First-principles data

With SCAN, we obtain for ReC2 in P63/mmc a mean density of states in a window of roughly ±0.2 eV centred on E_F of 0.372 states/eV per atom.

With revPBE, we obtain for face-centered cubic Co a magnetization M of 1.69 μB per atom. Experimentally, it has a saturation moment per atom of 1.7 μB (fcc, approximate value).

With GGA-PBEsol, we obtain for TiS2 in #205 (remark: without LO-TO splitting) a top zone-centre optical mode of 321 cm^-1.

With PET-OMat-S (machine-learned potential), we obtain for ordered In0.5Sc0.5N in #160 an E_form of -0.81 eV per atom.

With GGA-PBE, we obtain for In in #221 (remark: doubtful) a cell volume per atom of 29.0 Å^3/atom. When In (I4/mmm) is measured, the volume is 26.14 Å³/atom (diffraction).

Calculations on Y2GeO5 in #15 (biaxially strained by -1.6% in the (001) plane) with GGA-PBE yield a unit-cell parameter a of 14.70 Å, a unit-cell edge length b of 6.809 Å, a lattice constant c of 10.79 Å, a density of 4.744 g/cm³, a mean NN distance of 1.927 Å and a d_min(Ge–first shell) of 1.756 Å. Experiment gives Y2GeO5 (C2/c) b = 6.829 Å (300 K, powder XRD, on the paper's own axes). Experiment gives unstrained Y2GeO5 (phase not stated) a density of 4.83 g/cm³.

With GGA-PBEsol, we obtain for a two-dimensional structure of GaAlIn4Se6 an E_form of -0.51 eV per atom.

With GGA-PBE, we obtain for ordered Mg0.25Zn0.75O in #121 (biaxially strained by +1.5% in the (100) plane) (remark: without LO-TO splitting) a top zone-centre optical mode of 511 cm^-1.

With PET-OMat-S (machine-learned potential), we obtain for ordered ZnS0.5Te0.5 in #156 (biaxially strained by -1.5% in the (11-20) plane) a cell volume per atom of 24.4 Å^3/atom.

Calculations on AlInAsSb in #156 (uniaxial strain ε = +1% along [11-20]) with GGA-PBEsol (remark: without LO-TO splitting) yield a top zone-centre optical mode of 292 cm^-1.

Calculations on SrSe2 in #140 with HSE06@PBE yield a theoretical minimum direct band gap of 2.406 eV.

With GFN1-xTB (tight binding), we obtain for Si2CN4 in Aea2 (+2.4% biaxial strain in the (001) plane) (remark: doubtful) a hole effective mass (harmonic mean over directions) of 2.364 m_e.

Calculations on paratellurite (TeO2) with PET-OMAD-S (machine-learned potential) yield a B_0 of 54 GPa. As measured, it has a bulk modulus of 43.22 GPa (tetragonal, 298 K, isothermal, Hill average from single-crystal constants, ultrasonic pulse).

With GW (G₀W₀@PBE), we obtain for ZnSiN2 in #156 a theoretical band gap of 1.75 eV.

Calculations on ordered Cu3Al0.5Ga0.5 in #25 (at 15 GPa) with GGA-PBE yield a mean density of states in a window of roughly ±0.2 eV centred on E_F of 0.295 states/eV per atom.

With DFT-LDA, we obtain for PbCs2PBr in #65 a cell volume per atom of 38.1 Å^3/atom.

With EAM (force field), we obtain for Fe3CoPt3Ni5 in Pmm2 (-0.75% biaxial strain in the (001) plane) a cell volume per atom of 11.7 Å^3/atom.

Calculations on ScSbSe2Te in #160 with optB88-vdW (remark: without LO-TO splitting) yield a top zone-centre optical mode of 247 cm^-1.

With r2SCAN meta-GGA, we obtain for Zn2Ge2AsP3 in #5 (at 6 GPa) a longest As–neighbour distance in the first coordination sphere of 2.388 Å and a change in cell volume of -6.220 %.

Calculations on K2NaAsCl6 in Fm-3m (at 1 GPa) with HSE06@PBE yield a theoretical minimum direct band gap of 4.258 eV.

Calculations on ordered MnSe0.5Te0.5 in #8 (biaxially strained by +2% in the (010) plane) with GGA-PBEsol yield a longest Te–neighbour distance in the first coordination sphere of 2.687 Å and a strain along the (010) plane normal of -1.989 %.

Calculations on MoTl2O6 in #162 with PET-OMat-S (machine-learned potential) yield a cell volume per atom of 13.2 Å^3/atom.

Calculations on RuCu3Al8 in C2 with GGA-PBEsol yield an E_form of -0.24 eV per atom.

Calculations on Cr2GaCuSe6 in #146 with GGA-PBEsol yield a mean density of states in a window of roughly ±0.2 eV centred on E_F of 0.343 states/eV per atom, a spin polarisation near the Fermi level of 54.14 % and a largest atomic spin magnetic moment of 2.530 μB.